Simulation summary

Within DFT-PBEsol, rhombohedral In₄GaP₂Sb₃ (space group No. 160) (+2% (0001) biaxial strain) is found to have a calculated band gap of 0.0 eV.

Within DFT (LDA), orthorhombic Al₂STe₂ (space group No. 44) is found to have a calculated band gap of 2.3 eV.

tetragonal tantalum silicide (TaSi₂) (space group No. 129) was studied in DFT-HSE06, where its calculated band gap equals 0.0 eV. When TaSi2 (P6422) is measured, the band gap is 0 eV (a metal, no gap).

Within HSEsol+SOC, Ca4TeSe3 (space group Pm-3m) is found to have a calculated band gap of 2.5 eV.

Within HISS, FeCoNi2 (space group P4/mmm) (+2% biaxial strain in the (001) plane, other dimensions held) (remark: doubtful: it relaxed to a cell whose proportions differ from the given one's by over 8%) is found to have a calculated band gap of 0.0 eV.

monoclinic silver gold sulfide (AgAuS) (space group No. 11) was studied in HSE06+D3(BJ), where its calculated band gap equals 0.6 eV.

Within DFT-HSE06, orthorhombic Nb-W-Mo compound Nb₂WMo (space group No. 47) is found to have a calculated band gap of 0.0 eV.

rhombohedral lithium cadmium phosphide (LiCdP) (space group No. 166) was studied in GW (G0W0 from PBEsol), where its calculated band gap equals 1.4 eV. Measurements on LiCdP (half-Heusler, F-43m) find a band gap of 1.3 eV.

Within optB88-vdW, tetragonal Ag-Cu compound AgCu₅ (space group No. 123) is found to have a calculated band gap of 0.0 eV.

Within DFT (LDA), rhombohedral lithium iridium selenide (LiIrSe₂) (space group No. 166) (-1.5% (112̄0) biaxial strain) is found to have a calculated band gap of 0.5 eV.

Within DFT-PBEsol, GeS2 (space group P3121) (+1.5% biaxial strain in the (0001) plane, other dimensions held) is found to have a calculated band gap of 1.8 eV. Experimentally, unstrained GeS2 (phase not stated) has a band gap of 3.4 eV.

Within DFT-HSE06, MnP-type PdSi (space group Pnma) (-3.6% biaxial strain in the (100) plane) is found to have a calculated band gap of 0.0 eV. In the lab, unstrained PdSi (B31, Pnma) shows a band gap of 0 eV (a metal, no gap).

Within DFT-HSE06, Ca2Mg4TeS5 (space group C2/m) is found to have a calculated band gap of 2.5 eV.

monoclinic Cu₂ZnSiSe₂Te₂ (space group No. 5) was studied in B3PW91, where its calculated band gap equals 1.6 eV.

Within SCAN, orthorhombic zirconium vanadium boride (Zr₂VB₄) (space group No. 71) is found to have a calculated band gap of 0.0 eV.

Within DFT-HSE06, trigonal Ga₅AlPSb₅ (space group No. 156) (at the lattice parameters of Ga₅AlPAs₅) is found to have a calculated band gap of 0.0 eV.

Within LC-ωPBE, cubic zirconium ruthenium silicide (ZrRu₂Si) (space group No. 225) is found to have a calculated band gap of 5.1 eV.

Within HSEsol, Mg2HgZn2O5 (space group R3m) is found to have a calculated band gap of 1.1 eV.

tetragonal XeF₂ (space group No. 139) was studied in rVV10, where its calculated band gap equals 2.2 eV.

cubic gold vanadium selenide (Au₃VSe₄) (space group No. 215) was studied in DFT-HSE06, where its calculated band gap equals 1.2 eV.

Mg2CdZnSe4 (space group Cm) (-1.6% biaxial strain in the (001) plane) was studied in DFT-HSE06, where its calculated band gap equals 2.6 eV.

trigonal titanium tungsten phosphide (TiWP₂) (space group No. 164) was studied in HISS, where its calculated band gap equals 0.0 eV.

cubic manganese nickel sulfide (MnNi₃S₄) (space group No. 215) was studied in DFT-HSE06, where its calculated band gap equals 0.0 eV.

Within DFT-HSE06, trigonal indium scandium molybdenum oxide (InScMo₂O₈) (space group No. 164) (at the lattice parameters of InAlMo₂O₈) is found to have a calculated band gap of 3.0 eV.

hexagonal HfVSe₂Te₂ (space group No. 187) (at the lattice parameters of HfMoSe₂Te₂) was studied in rVV10+SOC, where its calculated band gap equals 0.0 eV.

monoclinic MgBe₂ZnSe₃S (space group No. 8) was studied in DFT-HSE06, where its calculated band gap equals 3.5 eV.

tetragonal barium calcium bismuth fluoride (BaCaBiF) (space group No. 129) was studied in DFT-HSE06, where its calculated band gap equals 1.5 eV.

Within HSE12s, trigonal gold gallium telluride (AuGaTe₂) (space group No. 156) is found to have a calculated band gap of 0.0 eV.

tetragonal SrGe₃Si (space group No. 107) was studied in MS-PBEl, where its calculated band gap equals 0.0 eV.

Within DFT-PBEsol, orthorhombic tungsten vanadium carbide (WV₃C₄) (space group No. 38) is found to have a calculated band gap of 0.0 eV.

Within DFT (LDA), NbIr3 (space group Pm-3m) (+2% uniaxial strain along [111]) is found to have a calculated band gap of 0.0 eV.

rhombohedral lanthanum ruthenium germanide (LaRuGe₂) (space group No. 166) was studied in DFT-HSE06, where its calculated band gap equals 0.0 eV.